{"compound": "La2YScO6", "space_group": "Pm", "method": "MACE-MPA-0 (machine-learned potential)", "formation energy [eV per atom]": -3.59}
{"compound": "ScZnAlO4", "space_group": "R3m", "system": "(11-20) surface plane, film thickness 4.8 Å", "method": "DFT-PBEsol", "surface formation energy [J/m2]": 1.39}
{"compound": "corundum-type In2O3", "space_group": "R-3c", "system": "(10-11) surface plane, film thickness 9.2 Å", "method": "PBE0@PBE", "calculated band-gap energy [eV]": 2.94, "experiment": "bulk In2O3 (corundum (α), R-3c): optical gap = 3.7 eV"}
{"compound": "RbNaBeF4", "space_group": "P6_3", "method": "MS2", "average volume per atom [Å3/atom]": 16.3}
{"compound": "Li4NF", "space_group": "I4_1/a", "system": "(001) surface plane, film thickness 7.4 Å", "method": "DFT-PBEsol", "average distance from each atom to its closest neighbor [Å]": 1.894, "distance between the top and bottom atomic planes of the slab [Å]": 6.556, "minimum nearest-neighbour distance [Å]": 1.866}
{"compound": "Al4C2Si", "space_group": "R-3m", "system": "(11-20) surface plane, film thickness 7.1 Å", "method": "DFT-PBE", "surface formation energy [J/m2]": 1.11}
{"compound": "WZ InAs", "system": "(11-20) surface plane, film thickness 4.4 Å", "method": "DFT-PBE", "calculated band-gap energy [eV]": 1.80, "experiment": "InAs (wurtzite, P63mc): band gap = 0.44 eV (nanostructure, 300 K, polarized photocurrent spectroscopy)"}
{"compound": "HfTiO4", "space_group": "Pmn2_1", "system": "nitrogen atom occupying an oxygen lattice site (site 1 of 4), substitution level 1/16", "method": "DFT-PBEsol", "net spin magnetic moment per cell [μ_B]": 1, "largest single-site spin moment (m_max) [μ_B]": 0.449}